First-principles data

BrFSn [P4/nmm, tetragonal]
functional: HSE06
computed least direct gap: 3.08 eV

NiSc2RuTe2 [I-42d]
functional: r²SCAN+rVV10, averaged at 300 K
mean hole mass: 0.43 mₑ

Na3TaTe4 [I-43m, cubic], compare: mixture
functional: RPBE against the same mixture
energy in RPBE above the mixture of its competing phases: 36 meV per atom

CsF [P63/mmc, hexagonal]
functional: a learned potential, harmonic, on a structure that the potential relaxed and DFT didn't
lowest optical phonon at Γ (negative if imaginary) by a learned potential: 34 cm⁻¹
highest phonon at Γ without the LO shift by a learned potential: 243 cm⁻¹
lowest phonon among the waves that double the cell (negative if imaginary) by a learned potential: 27 cm⁻¹
most imaginary phonon (negative, or 0 if there is none) by a learned potential: 0 cm⁻¹
top of the phonon spectrum by a learned potential: 262 cm⁻¹
mean phonon frequency by a learned potential: 110 cm⁻¹
experimental value: CsF (Fm-3m): highest zone-centre phonon = 127 cm⁻¹ (film, far-infrared transmission)

Pd5AgP [P4/mmm]
functional: PBEsol
phonon-limited resistivity at 300 K along the best direction: 8.65 μΩ cm
ratio of the highest to the lowest resistivity by direction: 1.32
phonon-limited resistivity at 77 K by Ziman's formula: 1.55 μΩ cm
rise of the phonon-limited resistivity with temperature at 300 K: 0.36 % per K
Drude lifetime of the electrons at 300 K: 20.6 fs
plasma energy in PBEsol: 5.02 eV

MgCrMoO4 [Imm2]
functional: HSE06
computed band gap: 2.67 eV

Ba2O6SnTi [R-3m, rhombohedral]
functional: r2SCAN
density: 6.65 g/cm³
energy above competing phases: 6 meV/atom
cohesive energy: 5.84 eV/atom

Chevrel-phase Mo6NaSe8, wavelength: 555, thickness: 200
functional: PBEsol, for the best-conducting or the mean polarisation
remark: above a zero of ε1 at 0.23 eV that is too damped to count
energy of the lowest plasmon for the best-conducting or the mean polarisation: 21.57 eV

GeRhSr2 [P4/nmm, tetragonal]
functional: isotropic Eliashberg theory in PBEsol
superconducting temperature by isotropic Eliashberg theory: 0.0 K

AlCaLi [Imma, orthorhombic]
functional: r²SCAN, for the best-conducting or the mean polarisation
energy of the lowest plasmon for the best-conducting or the mean polarisation: 11.01 eV

BaGeHgS4 [Ama2, orthorhombic]
functional: HSE06
computed band gap: 2.99 eV

AsK2SbSe4 [C2, monoclinic], start: r²SCAN
functional: GW (G₀W₀@r²SCAN)
computed band gap: 2.30 eV

BaNb3O7 [I-4m2, tetragonal], double counting: following, kelvin: 600
functional: PBEsol+DMFT at 600 K
magnetic ions' share of the states at the poorer edge of the gap by DMFT, taken as 0 if there is no gap or a wide band sets it: 0.0 %

BiCdO2I [Cmc21]
functional: HSE06
computed least direct gap: 3.58 eV
experimental value: BiCdO2I (alloy, I4/mmm): band gap = 2.52 eV (nanostructure, optical absorption edge)

Cu4Lu3Si4 [Immm, orthorhombic]
functional: r²SCAN+rVV10
formation energy: -0.68 eV per atom

AlCaGe [P-6m2, hexagonal]
functional: r2SCAN
formation energy: -0.53 eV per atom

Cu2KPt2Sb2 [R-3m, rhombohedral]
functional: r²SCAN, from the Fermi surface
mean plasma frequency: 4.46 eV

AlAuSc [P-62c, hexagonal]
functional: PBEsol
mean linear thermal expansion at 300 K in the full quasi-harmonic approximation by PBEsol: 12.0 10⁻⁶/K
share of the other modes' expansion at 300 K that stiffening modes cancel, by PBEsol: 0.0 %
mismatch with 8 × 10⁻⁶/K of the mean linear thermal expansion from 300 to 1000 K by PBEsol: 4.0 10⁻⁶/K

ZnIn2SeS3 [P21/m]
functional: r2SCAN
volume: 24.6 Å³ per atom

NaSbTe2 [R-3m]
functional: r²SCAN+rVV10
static dielectric constant: 64.9

LaCo6Ni6B6 [R-3m]
functional: PBEsol
mean linear thermal expansion at 300 K in the full quasi-harmonic approximation by PBEsol: 7.7 10⁻⁶/K
share of the positive part of the expansion at 300 K that modes with a negative Grüneisen parameter cancel, by PBEsol: 1 %

CaGeLi2O4 [I-42m, tetragonal]
functional: r2SCAN
electronic permittivity: 3.13
lowest optical vibration at Γ: 184 cm⁻¹
highest vibration at Γ, with the longitudinal shift: 811 cm⁻¹
lowest polar vibration: 184 cm⁻¹
static birefringence: 0.62

ordered NaBr0.5Cl2.5 [C2/m, monoclinic]
functional: HSE06, on the structure from r²SCAN+rVV10
electronic permittivity in HSE06: 3.23

PbPd6Se2 [I4mm, tetragonal]
functional: r2SCAN
net magnetic moment: 0.00 μB per atom

Cu2Li3N3Sr2 [Cmmm, orthorhombic]
functional: r2SCAN
net magnetic moment: 0.00 μB per atom

GaNb8Ti [R3m, rhombohedral]
functional: r2SCAN
formation energy: -0.08 eV per atom

HfAuAl [Pnma]
functional: r2SCAN
volume: 18.0 Å³ per atom

Al2Pd5Y [I4/mmm, tetragonal]
functional: phonons alone in r²SCAN, at 300 K
mean free path of electrons at 300 K in r2SCAN: 26.7 nm

BiF6Sb [Pm, monoclinic]
functional: HSE06
computed least direct gap: 5.90 eV

B1 BaS
functional: r²SCAN+rVV10
net magnetic moment: 0.00 μB per atom

As4Ca3Y5 [R-3m, rhombohedral]
functional: PBEsol
volume: 29.8 Å³ per atom

goethite (FeHO2) [Pnma, orthorhombic]
functional: harmonic phonons (r²SCAN+U, with PBEsol+U's Born charges)
lowest optical phonon at Γ (negative if imaginary) by r2SCAN+U: 94 cm⁻¹
highest phonon at Γ without the LO shift by r2SCAN+U: 3349 cm⁻¹
lowest phonon among the waves that double the cell (negative if imaginary) by r2SCAN+U: 62 cm⁻¹
most imaginary phonon (negative, or 0 if there is none) by r2SCAN+U: 0 cm⁻¹
top of the phonon spectrum by r2SCAN+U: 3437 cm⁻¹
mean phonon frequency by r2SCAN+U: 699 cm⁻¹
experimental value: highest zone-centre phonon = 3082 cm⁻¹ (alpha, orthorhombic goethite, single crystal, 300 K, Raman)